ZnTe (space group F-43m), +1% biaxial strain in the (001) plane
functional: LAK
calculated VBM–CBM gap: 1.67 eV
observed: unstrained ZnTe (F-43m): band gap 2.3 eV (bulk)

NbTiMo2 (space group Fm-3m, No. 225)
functional: PET-OMAD-S (machine-learned potential)
longitudinal wave velocity of the polycrystalline aggregate: 5.091 km/s
polycrystalline shear wave velocity: 2.008 km/s
Debye temperature derived from elastic moduli: 269.9 K

HfMoN2 (space group P-6m2, No. 187)
functional: PBEsol
electronic density of states near the Fermi level (within about 0.2 eV): 0.266 states/eV per atom
⟨v_F⟩: 2.483 10⁵ m/s
G_Hill: 194.9 GPa
aggregate Young's modulus Y (VRH): 483.3 GPa
elastic constant C11: 548.4 GPa
elastic constant C12: 180.1 GPa

Ta2RuAl (space group I4/mmm, No. 139)
functional: PBEsol
formation energy per atom: -0.18 eV per atom

cubic BAs (space group F-43m), +1.2% biaxial strain in the (111) plane
functional: GW (G0W0@PBEsol)
calculated smallest valence-to-conduction band gap at the same k-point: 3.922 eV
observed: unstrained BAs (zinc blende, F-43m): smallest direct gap 4.12 eV (300 K, spectroscopic ellipsometry)

RuIrSi2 (space group P4/mmm)
functional: SCAN
volume: 12.5 Å3/atom

CsCl-type cobalt aluminide, under uniaxial strain of +1% in the [001] direction
functional: LDA
remark: doubtful
⟨v_F⟩: 2.950 10⁵ m/s

AgPN2 (space group I-42d, No. 122)
functional: LDA
calculated smallest valence-to-conduction band gap at the same k-point: 2.671 eV

Li2RhAl (space group F-43m, No. 216), at the lattice parameters of Li2AgAl
functional: PET-OMAD-S (machine-learned potential)
remark: without LO-TO splitting
highest Γ-point phonon frequency: 376 cm-1

WC-type niobium nitride (space group P-6m2, No. 187)
functional: PET-OMAD-S (machine-learned potential)
G_Hill: 186.9 GPa
aggregate Young's modulus Y (VRH): 463.3 GPa
elastic constant C11: 514.5 GPa
elastic constant C12: 173.2 GPa
elastic constant C13: 156.4 GPa
elastic constant C33: 679.1 GPa
observed: NbN (hexagonal epsilon-NbN, P63/mmc): shear modulus 200.5 GPa (ceramic, 300 K, ultrasonic interferometry); NbN (hexagonal): Young's modulus 480 GPa

AlBNAs (space group R3m, No. 160), +2.4% (10-10) biaxial strain, out-of-plane dimension fixed
functional: PBE0
calculated VBM–CBM gap: 1.62 eV

zinc oxide, +3.6% (0001) biaxial strain, out-of-plane dimension fixed
functional: WC
calculated smallest valence-to-conduction band gap at the same k-point: 0.643 eV
observed: unstrained ZnO (adamantine, P63mc): band gap 3.3 eV (300 K)

GeSi2 (space group P3m1, No. 156)
functional: PET-OMAD-S (machine-learned potential)
G_Hill: 47.50 GPa
aggregate Young's modulus Y (VRH): 119.1 GPa
elastic constant C11: 151.0 GPa
elastic constant C12: 49.53 GPa
elastic constant C13: 40.77 GPa
elastic constant C33: 160.1 GPa

Al3AsSb2 (space group P3m1, No. 156)
functional: PBEsol
formation energy per atom: -0.18 eV per atom

ScGaN2 (space group P3m1, No. 156)
functional: RPBE
volume: 13.6 Å3/atom

HfNbGe2 (space group P4/mmm)
functional: PBE
volume: 19.2 Å3/atom

CdZnS2 (space group P-4m2)
functional: PET-OMAD-S+D3(BJ) (machine-learned potential)
remark: without LO-TO splitting
highest Γ-point phonon frequency: 317 cm-1

VMoC (space group I-4m2)
functional: PBEsol
length of lattice vector a: 4.155 angstrom
lattice parameter c: 8.064 angstrom
density ρ: 7.582 g/cm^3
nearest-neighbor distance averaged over all atoms: 1.994 angstrom

zinc selenide, under biaxial strain of -1% in the (111) plane
functional: AM05
volume: 22.3 Å3/atom
observed: unstrained ZnSe (F-43m): volume 22.76 Å³/atom (diffraction)

Ta2MoN3 (space group P-6m2, No. 187)
functional: PBEsol
K_0: 365 GPa

hcp cadmium (space group P6_3/mmc, No. 194), at 4 GPa
functional: PBEsol
length of lattice vector a: 2.962 angstrom
lattice parameter c: 5.173 angstrom
density ρ: 9.497 g/cm^3
nearest-neighbor distance averaged over all atoms: 2.962 angstrom
shortest Cd–neighbor distance in the first coordination shell: 2.962 angstrom
largest Cd–ligand distance in the first coordination shell: 3.101 angstrom
observed: Cd (hcp, P63/mmc) at ambient pressure: a = 2.979, c = 5.619 Å, density 8650 kg/m³ (293 K)

alpha-nickel(II) sulfide, at 5 GPa
functional: PBEsol
volume change: -2.890 %

ScLiGe (space group P6_3mc, No. 186)
functional: PBEsol
formation energy per atom: -0.68 eV per atom

Ga4AsP3 (space group P-43m, No. 215)
functional: LDA
volume: 20.6 Å3/atom